Calculated properties

Task: estimate the r²SCAN result for ZrSiC2 (P3m1, No. 156) ((0001) plane strained biaxially by +1.2%).
Answer: mean atomic volume 13.5 Å³/atom

Q: What does GGA-PBEsol give for ordered In0.5Al0.5Zn (P4/mmm, No. 123)?
A: The mean atomic volume is 17.5 Å³/atom.

Task: estimate the SevenNet-0 (machine-learned potential) result for NiVBaSb2 (I-4m2, No. 119).
Answer: mean atomic volume 25.8 Å³/atom

Q: What does GGA-PBEsol give for TaRb2CsSe4 (I-42m, No. 121)?
A: The mean atomic volume is 36.4 Å³/atom.

Task: estimate the GGA-PBEsol result for CaAgKSeS (P-1, No. 2).
Answer: mean atomic volume 29.3 Å³/atom

Task: estimate the WC result for gold (Au).
Answer: mean atomic volume 17.3 Å³/atom
Measurements on Au (Fm-3m) find a volume of 16.88 Å³/atom (293 K, diffraction).

Q: What does DFT-LDA give for RhAsTe (P2_13, No. 198)?
A: The mean atomic volume is 19.1 Å³/atom.

Q: What does PET-OMAD-S (machine-learned potential) give for MoWO6 (Pma2)?
A: The mean atomic volume is 14.0 Å³/atom.

Q: What does GGA-PBEsol give for Cd4MgSTe4 (R3m)?
A: The mean atomic volume is 32.0 Å³/atom.

Task: estimate the HSE result for La2NiTe (R-3m).
Answer: mean atomic volume 29.7 Å³/atom

Q: What does HSE12 give for CsRbHgGeSe4 (I222)?
A: The mean atomic volume is 32.1 Å³/atom.

Task: estimate the CHGNet 0.3.0 (machine-learned potential) result for BaSrMgMoO6 (F-43m).
Answer: mean atomic volume 13.4 Å³/atom

Task: estimate the GGA-PBEsol result for AuScBaTe3 (P2_1/m, No. 11).
Answer: mean atomic volume 29.6 Å³/atom

Q: What does mBEEF give for ordered Hg0.5Zn0.5Se0.5Te0.5 (R3m, No. 160)?
A: The mean atomic volume is 29.0 Å³/atom.

Task: estimate the r²SCAN result for K2NiF4-type VSr2O4.
Answer: mean atomic volume 13.1 Å³/atom
Measurements on VSr2O4 (I4/mmm) find a volume of 13.22 Å³/atom (diffraction).

Task: estimate the GGA-PBEsol result for ilmenite-type calcium tin oxide.
Answer: mean atomic volume 13.3 Å³/atom
Measurements on it find a volume of 13.29 Å³/atom (diffraction).

Q: What does HSE give for Ti5Pd (Cmmm)?
A: The mean atomic volume is 16.4 Å³/atom.

Q: What does r2SCAN+D3(BJ) give for InZn2N (P6_3/mmc, No. 194)?
A: The mean atomic volume is 15.0 Å³/atom.

Q: What does MACE-MPA-0 (machine-learned potential) give for PdV6Sb (Pm-3, No. 200)?
A: The mean atomic volume is 14.4 Å³/atom.

Task: estimate the r2SCAN+D3(BJ) result for LaNaSe2 (R-3m, No. 166).
Answer: mean atomic volume 27.9 Å³/atom

Task: estimate the r²SCAN result for Ca2AsF (Pmmn).
Answer: mean atomic volume 22.3 Å³/atom

Q: What does r²SCAN give for Cd4RbP2As (R-3m, No. 166)?
A: The mean atomic volume is 26.0 Å³/atom.

Task: estimate the AM05 result for Ga3MgBa (I-4m2, No. 119).
Answer: mean atomic volume 23.1 Å³/atom

Task: estimate the HSE result for NiRh2Sc (P4/mmm, No. 123).
Answer: mean atomic volume 13.9 Å³/atom